- C$_{16}$H$_{16}$N$_4$O (P$\bar{1}$): DFT-HSE06 theoretical band gap 3.06 eV
- LuPtAs (P63/mmc): DFT-HSE06 theoretical band gap 0.00 eV
- K2PmBiSe4 (P2/m): DFT-HSE06 (remark: 4f levels left out) theoretical band gap 2.50 eV
- Sc$_2$O$_2$BrCl (Pmm2): DFT-HSE06 theoretical band gap 4.87 eV
- C$_2$H$_6$O$_6$Sr (P2$_1$2$_1$2$_1$): r2SCAN+rVV10 theoretical band gap 5.71 eV
- Pd$_5$Cu$_2$Sb (I4/mmm): DFT-r2SCAN theoretical band gap 0.00 eV
- MgHfCuIn (P4mm): DFT-r2SCAN theoretical band gap 0.00 eV
- Ag2MnGeTe4 (I-42m): DFT-HSE06 theoretical band gap 0.76 eV
- CuSb$_2$F$_8$ (C2/m): DFT-HSE06 theoretical band gap 3.56 eV
- Sr(OH)$_2$·H$_2$O (Pmc2$_1$): DFT-HSE06 theoretical band gap 6.33 eV
- Sr$_3$LaZnRuO$_8$ (Amm2): DFT-HSE06 theoretical band gap 2.54 eV
- C$_{12}$H$_{12}$Cl$_2$N$_2$O$_4$S (P$\bar{1}$): r2SCAN+rVV10 theoretical band gap 3.63 eV
- Ba$_2$CmIrO$_6$ (Fm$\bar{3}$m): DFT-HSE06 theoretical band gap 0.51 eV
- β-Ag2Te (P21/c): DFT-HSE06 theoretical band gap 0.00 eV [measured: band gap = 0.05 eV]
- Na$_3$PO$_4$·3H$_2$O (R3): DFT-HSE06 theoretical band gap 6.59 eV
- CaPdSi (P213): DFT-r2SCAN theoretical band gap 0.00 eV
- CuZn$_2$In (P2$_1$/m): DFT-r2SCAN theoretical band gap 0.00 eV
- Zr$_6$Co$_5$Ni (Immm): DFT-r2SCAN theoretical band gap 0.00 eV
- CaHfN2 (R-3m): DFT-HSE06 theoretical band gap 1.46 eV
- RaSrN$_4$ (C2): DFT-HSE06 theoretical band gap 0.52 eV
- C$_{11}$H$_{15}$NO$_2$ (P2$_1$): DFT-HSE06 theoretical band gap 5.31 eV
- Ca$_2$EuCu$_2$O$_4$Cl$_2$ (I4/mmm): DFT-HSE06 theoretical band gap 0.00 eV
- Ag$_3$NbO$_4$ (C2/c): DFT-HSE06 theoretical band gap 2.09 eV
- V2Ni6Cu (P42/mnm): DFT-r2SCAN theoretical band gap 0.00 eV
- FrTlSb (C2/m): DFT-HSE06 theoretical band gap 0.56 eV
- BaAl$_2$Te$_4$ (P4/nbm): GW (G0W0@r2SCAN) theoretical band gap 2.88 eV
- SrMg$_6$Sn$_2$ (P4/mmm): DFT-r2SCAN theoretical band gap 0.00 eV
- CsSmMo$_2$O$_8$ (P$\bar{3}$m1): DFT-HSE06 (remark: 4f levels left out) theoretical band gap 5.56 eV
- Cs$_2$CdThO$_4$ (P2/m): DFT-HSE06 theoretical band gap 3.61 eV
- C11H15N5S (P-1): r2SCAN+rVV10 theoretical band gap 3.13 eV
- Ra$_2$AmIrO$_6$ (Fm$\bar{3}$m): DFT-r2SCAN theoretical band gap 0.00 eV
- Ni$_2$Pd$_3$Cu$_3$ (Immm): DFT-r2SCAN theoretical band gap 0.00 eV